| Crystal | Symmetry | System | Method | Remark | Result | lab value |
|---|---|---|---|---|---|---|
| HfSiC2(11-20) | No. 160 | film 6.6 angstroms in thickness | PBE0@PBE | - | CBM depth below vacuum 2.3 eV | - |
| TaAl12 | No. 204 | - | PBE | - | bulk modulus 82 GPa | - |
| ordered GeS0.5Te0.5 | No. 8 | neutral missing Ge atom (site 1 of 2), 36-atom host supercell, chemical potentials taken from the elemental phases | r2SCAN | doubtful: it includes the strain energy of another functional's geometry | energy of formation 0.1 eV | - |
| Co | Fm-3m | Ru substituting for Co, 3.7% Ru | PBE | - | DOS near E_F (about ±0.4 eV) 1.156 states/eV per atom; spin polarization near the Fermi level -62.85 %; total magnetization of the cell 45.19 μB; largest on-site spin moment 1.819 μB | - |
| Nb4CN2 | No. 119 | - | PET-OMat-S (machine-learned potential) | - | isotropic shear modulus μ (Hill approximation) 133.5 GPa; VRH-averaged elastic modulus E 339.9 GPa; C11 533.5 GPa; C12 105.3 GPa; C13 123.9 GPa; C33 470.3 GPa | - |
| In4N3P | No. 215 | Si dopant on a P site, sublattice concentration 1/4 | LDA | - | computed energy of the lowest unoccupied state relative to the highest occupied state 0.000 eV | - |
| NbWMo | No. 156 | Pb dopant on a Nb site, sublattice concentration 1/9 | r2SCAN+SOC | - | DOS near E_F (about ±0.4 eV) 0.530 states/eV per atom | - |
| Rb2LiInCl6 | No. 166 | - | SevenNet-0 (machine-learned potential) | - | maximum zone-centre vibrational frequency of the computational cell 303.2 1/cm | - |
| ordered Mg0.25Zn0.25Cd0.5O | No. 38 | - | PBEsol | - | electron effective mass 0.14 m_0 | - |
| rock-salt CsCl | Fm-3m | (001) surface, 3.5 Å film | LDA | - | CBM depth below vacuum 1.3 eV | - |
| RuSbAs | No. 31 | neutral missing Sb atom, -1% biaxial strain in the (010) plane of the ordered structure, 24-atom supercell | PBE | - | computed energy of the lowest unoccupied state relative to the highest occupied state 0.000 eV | - |
| GeO2 | C2221 | (110) surface, 13.2 Å film | PBEsol | - | computed E_g^dir 0.688 eV | bulk GeO2 (rutile, P42/mnm): optical gap = 5.35 eV (direct-allowed transition) |
| ordered Si0.5Ge0.5 | No. 25 | C dopant on a Ge site (site 3 of 4), sublattice concentration 1/12 | PBE | doubtful: the k-points may have missed a band edge, or a crossing of bands | computed max. energy gap near E_F 0.407 eV; computed energy of the lowest unoccupied state relative to the highest occupied state 0.407 eV | Si0.5Ge0.5 (alloy, amorphous): optical gap = 1.45 eV (film, hydrogenated a-Si,Ge:H, about 50 at.% Ge, glow discharge, Tauc plot) |
| ordered Al0.5Ga0.5As | No. 8 | - | HSE06@PBE | - | computed E_g^dir 1.733 eV | - |
| CrVO3 | No. 161 | neutral missing vanadium atom, 40-atom simulation cell | r2SCAN | - | DOS near E_F (about ±0.4 eV) 0.262 states/eV per atom; spin polarization near the Fermi level -98.61 %; total magnetization of the cell 13 μB; largest on-site spin moment 2.287 μB | - |
| ordered W0.5Mo0.5O2 | No. 8 | two-dimensional crystal, 2-layer | PET-MAD-S 1.6+D3(BJ) (machine-learned potential) | - | cleaving energy 0.4 J m⁻² | - |
| FeCoNi2B4 | No. 6 | neutral Fe on the Ni site (site 2 of 2), 32-atom host supercell, chemical potentials taken from the elemental phases | PBEsol | doubtful: it includes the strain energy of another functional's geometry | energy of formation -0.4 eV | - |
| α′-Ag3In | - | - | PBE | - | lattice constant a 4.236 Å | a = 4.144 Å (diffraction) |
| rutile HfO2 | P42/mnm | - | SevenNet-l3i5 (machine-learned potential) | - | E_f -3.5 eV/atom | HfO2 (phase not stated): formation enthalpy = -1147.7 kJ/mol |
| stishovite (SiO2) | No. 136 | (001)-oriented surface, film 8.0 angstroms in thickness | r2SCAN+D3(BJ) | - | CBM depth below vacuum 3.6 eV | SiO2 (phase not stated): electron affinity = 0.9 eV |
| CoCuSi2(010) | No. 26 | film 11.3 angstroms in thickness | r2SCAN | - | DOS near E_F (about ±0.2 eV) 0.460 states/eV per atom | - |
| ScAgS2 | R3m | (11-20) surface, 7.4 Å film | PBEsol | - | IP 5.7 eV | - |
| ordered Ta0.5Nb0.5C(11-20) | No. 166 | film 9.4 angstroms in thickness | r2SCAN+SOC | - | electron work function 3.9 eV | - |
| alpha-SnO | - | neutral missing O atom, +0.5% biaxial strain in the (001) plane, 32-atom supercell | r2SCAN | - | DOS near E_F (about ±0.4 eV) 0.037 states/eV per atom | - |
| beta-Ga2O3(100) | - | film 11.9 angstroms in thickness | PBEsol | - | CBM depth below vacuum 4.9 eV | electron affinity = 4 eV (single crystal, (100) face, photoemission spectroscopy) |
| PdNiSi2 | No. 26 | - | PBEsol | - | lattice constant a 3.376 Å; b-axis lattice constant 5.839 Å; cell parameter along the c axis 5.346 Å | - |
| SnC | No. 186 | Ga dopant on a Sn site (site 2 of 2), sublattice concentration 1/16 | PBE+D3(BJ) | - | computed max. energy gap near E_F 0.949 eV; computed energy of the lowest unoccupied state relative to the highest occupied state 0.000 eV | - |
| B19 MoIr(001) | - | film 4.8 angstroms in thickness | PBEsol | - | surface energy 2.8 J m⁻² | - |
| PtPdSi2(010) | No. 26 | film 6.0 angstroms in thickness | SevenNet-0 (machine-learned potential) | - | surface energy 1.3 J m⁻² | - |
| SiGe3S8 | C2 | neutral S vacancy (site 3 of 4), 24-atom cell, from the pure elements | PBE | - | energy of formation 1.6 eV | - |
| tetradymite-type Sb2SeTe2 | - | two-dimensional crystal, 3-layer | HSE06 | - | IP 4.8 eV | - |
| TaWMo3 | No. 8 | - | PET-OMat-S (machine-learned potential) | - | isotropic shear modulus μ (Hill approximation) 103.1 GPa; VRH-averaged elastic modulus E 271.9 GPa; Poisson's ratio (Hill) 0.318; longitudinal wave velocity of the polycrystalline aggregate 5.389 km s⁻¹; S-wave velocity of the polycrystalline material 2.784 km s⁻¹; Debye characteristic temperature from elastic data 366.1 K | - |